First-principles data

As measured, unstrained Bi2Se2Te (R-3m) has a volume of 29.43 Å³/atom (diffraction). At the PET-OMat-S+D3(BJ) (machine-learned potential) level, skippenite (Bi2Se2Te) in R-3m, No. 166 (+4.5% biaxial strain in the (11-20) plane) shows a volume of 32.1 Å³/atom.

According to PET-OMat-S (machine-learned potential), rhombohedral Al2NAs in R-3m, No. 166 has a volume of 16.1 Å³/atom.

At the PET-OMat-S (machine-learned potential) level, cubic CaLaAuGa in P-43m, No. 215 shows an energy of formation of -0.64 eV/atom.

According to HSE06, Pd2AgSb in P4/mmm has a bulk modulus of 126 GPa.

According to PBEsol, monoclinic BeSnPSb in Cc, No. 9 has a volume of 23.2 Å³/atom.

At the HSE06 level, monoclinic Cr5NiTe8 in P2/m, No. 10 (-0.5% biaxial strain in the (001) plane) (remark: doubtful) shows a largest spin moment on one atom of 3.490 μB.

At the GFN1-xTB (tight binding) level, orthorhombic Ga5ScN6 in Pmm2, No. 25 shows a shear modulus (Hill average) of 43.86 GPa, a Young's modulus (Hill average) of 115.3 GPa, a Poisson's ratio (Hill average) of 0.314, a longitudinal speed of sound in a polycrystal of 5.482 km/s, a transverse speed of sound in a polycrystal of 2.853 km/s and an elastic Debye temperature of 412.2 K.

At the HSE06 level, La3Cu3Bi4 in I-43d (+2% uniaxial strain along [110]) shows a calculated band gap of 0.51 eV.

At the EV93 level, AgBSe2 in I-42d (remark: doubtful) shows a hole mass (harmonic mean over directions) of 0.420 m_e.

According to MACE-MPA-0 (machine-learned potential), Sr2SnGeO6 in C2/m has an energy of formation of -2.36 eV/atom.

According to TM, orthorhombic Si4CSn3 in Pmm2, No. 25 has a calculated band gap of 0.00 eV.

According to LDA, trigonal Nb4Mo3Ni2 in P-3m1, No. 164 (-2.25% uniaxial strain along [1-100], other dimensions held) has a density of states within about 0.2 eV of the Fermi level of 1.072 states/eV per atom.

According to r²SCAN+D3(BJ), trigonal In2Al2STe3 in P3m1, No. 156 has a hole mass (harmonic mean over directions) of 0.297 m_e.

According to r²SCAN+D3(BJ), trigonal TaPt4S7Se3 in P3m1, No. 156 (+2.25% shear strain between [1-100] and [0001]) has a calculated band gap of 0.00 eV.

Experimentally, unstrained SiC (6H, P63mc) has a refractive index of 2.7. According to LDA, trigonal silicon carbide (SiC) in P3m1, No. 156 (+2.25% shear strain between [11-20] and [0001]) has an onset of strong absorption (10 per μm) of 4.564 eV, a reflectance at 589 nm of 22.46 %, a refractive index at 589 nm of 2.801, an extinction coefficient at 589 nm of 0.000, a refractive index at 193 nm of 3.962 and an extinction coefficient at 193 nm of 1.895.

According to PBEsol, rhombohedral MgHg4Se2Te3 in R3m, No. 160 has an energy of formation of -0.28 eV/atom.